formula; symmetry; system; method; remark; computed bandgap energy [eV]; measured
Ta2Nb2AsP3; C2; -; GGA-PBE; -; 0.00; -
V2FeSi; Fm-3m; -; GGA-PBE; not the ground state; 0.00; -
TiBiSc2O6; R3; fixed TiBiFe2O6 cell; r²SCAN; -; 0.51; -
PbZnH4; P4/mmm; -; AM05; doubtful: it relaxed to a cell whose proportions differ from the given one's by over 8%; 0.00; -
Cd2Zn2PbGeO8; Pmm2; +3% shear strain between [100] and [010]; GGA-PBE; -; 0.15; -
NaCrO2; C2/m; pressurized to 12 GPa; RPBE; -; 1.67; -
layered hexagonal AlN; -; -; GW (G0W0@PBE); -; 4.75; AlN (hexagonal): band gap 6.2 eV (300 K, direct)
Mg3Y2As4; P-43m; -; GGA-PBE; -; 1.32; -
PbSnBi2; P-6m2; -; rSCAN; -; 0.00; -
Ag3CuCl2Br2; R-3m; pressurized to 1 GPa; HSE; -; 1.77; -
SnSiO4; P63; -; r²SCANh; -; 4.45; -
MgZn2O3; R3; at 5 GPa; HSE06@PBE; -; 3.43; MgZn2O3 (alloy, P63mc): band gap 3.99 eV (film, optical transmission)
PtCuSn2; P-3m1; under biaxial strain of +1.6% in the (0001) plane; GGA-PBE; -; 0.00; -
RbCuO; I4/mmm; input structure in space group I4/m; revPBE+D3(BJ); -; 1.27; -
Fe2PtCo; Pmm2; -; LDA; -; 0.00; -
In2SeS; Pmn2_1; under biaxial strain of +1.6% in the (001) plane, other dimensions fixed; PBE+D3; -; 1.37; -
HfSnSeS3; -; 2D slab, uniaxial ε = +2% along the shortest lattice translation; GGA-PBEsol; doubtful: the gap is so narrow that the bands may be crossed or inverted; 0.05; -
SbI3; -; 2D slab; PW91; -; 2.24; -
SnPbSi2O8; Imm2; -; HSE06@PBE; -; 3.09; -
Nb5C2N3; C2/m; -; GGA-PBEsol; -; 0.00; -
rock-salt NaBr; -; under biaxial strain of -3.6% in the (001) plane; GW (G0W0@PBE); -; 6.90; unstrained NaBr (Fm-3m): band gap 7.1 eV
PtSi; P6_3/mmc; -; SCAN; -; 0.00; PtSi (B31, Pnma): band gap 0 eV (a metal, no gap)
Y2NiSiS6; P4/mmm; -; LDA; -; 0.00; -
Ca2Zn3Se2Te3; R3m; -; HSE; -; 1.37; -
cubic GaN; -; uniaxial strain ε = +1.5% along [111]; GW (G0W0@PBE); -; 2.59; unstrained GaN (zincblende, F-43m): band gap 3.3 eV (0 K)
Ge2SSe; -; 2D slab; HSE; -; 1.28; -
spinel MgIn2Se4; -; -; LDA; -; 0.80; -
Mg2ZnO3; P-3m1; under biaxial strain of +1% in the (0001) plane; HSE03; -; 4.56; -
CdHgS2; R3m; -; HSE; -; 1.17; -
HfSi5C6; Pm; -; HSE; -; 2.03; -
CaCO3; Pnma; fixed PbCO3 cell; GLLB-SC; -; 7.47; -
GeO2; I41/amd; -; PBE+D3(BJ); -; 1.89; GeO2 (rutile, P42/mnm): band gap 4.68 eV